First-principles data

Task: estimate the r²SCAN+rVV10 result for trigonal NaLiGeS<sub>3</sub> (P3<sub>1</sub>).
Answer: average volume per atom 22.2 Å^3/atom

Q: What does r²SCAN+D4 give for trigonal CuTiSbTe<sub>2</sub> (P-3m1)?
A: The average volume per atom is 25.0 Å^3/atom.

Q: What does r²SCAN+U give for tetragonal cerium(III) phosphate (I-42m)?
A: The average volume per atom is 13.4 Å^3/atom.
When CePO4 (P21/c) is measured, the volume is 12.37 Å³/atom (diffraction).

Task: estimate the r²SCAN+U result for tetragonal CuMnF<sub>4</sub> (I4/mcm).
Answer: average volume per atom 11.3 Å^3/atom

Task: estimate the r2SCAN result for tetragonal ScZr<sub>2</sub>Si<sub>2</sub> (P4/mbm).
Answer: average volume per atom 18.8 Å^3/atom

Q: What does PBE give for Ti4O5 (I4/m)?
A: The average volume per atom is 10.2 Å^3/atom.

Task: estimate the r2SCAN result for trigonal lithium thioantimonate (P3<sub>1</sub>21).
Answer: average volume per atom 21.7 Å^3/atom

Q: What does r2SCAN give for orthorhombic BaLu<sub>2</sub>MgO<sub>5</sub> (Immm)?
A: The average volume per atom is 13.2 Å^3/atom.

Task: estimate the PBE result for trigonal silver bismuth disulfide (P3<sub>1</sub>21).
Answer: average volume per atom 24.1 Å^3/atom
Experimentally, AgBiS2 (P-3m1) has a volume of 22.79 Å³/atom (diffraction).

Q: What does r2SCAN give for AgSH (Aem2)?
A: The average volume per atom is 19.2 Å^3/atom.

Q: What does r2SCAN give for Li2CuAuO4 (Cmme)?
A: The average volume per atom is 10.7 Å^3/atom.

Q: What does r²SCAN+D4 give for monoclinic GaI<sub>2</sub>Br (P2<sub>1</sub>/c)?
A: The average volume per atom is 39.0 Å^3/atom.

Q: What does r2SCAN give for orthorhombic PdClF (Pmn2<sub>1</sub>)?
A: The average volume per atom is 17.2 Å^3/atom.

Q: What does r2SCAN give for orthorhombic Na<sub>2</sub>Ir<sub>3</sub>CdGe<sub>4</sub> (C222)?
A: The average volume per atom is 18.5 Å^3/atom.

Q: What does r2SCAN give for orthorhombic OsReO<sub>4</sub> (Cmmm)?
A: The average volume per atom is 10.9 Å^3/atom.

Q: What does r2SCAN give for tetragonal Rb<sub>3</sub>MgH<sub>5</sub> (I4/mcm)?
A: The average volume per atom is 21.3 Å^3/atom.
Measurements on Rb3MgH5 (P4/ncc) find a volume of 22.23 Å³/atom (diffraction).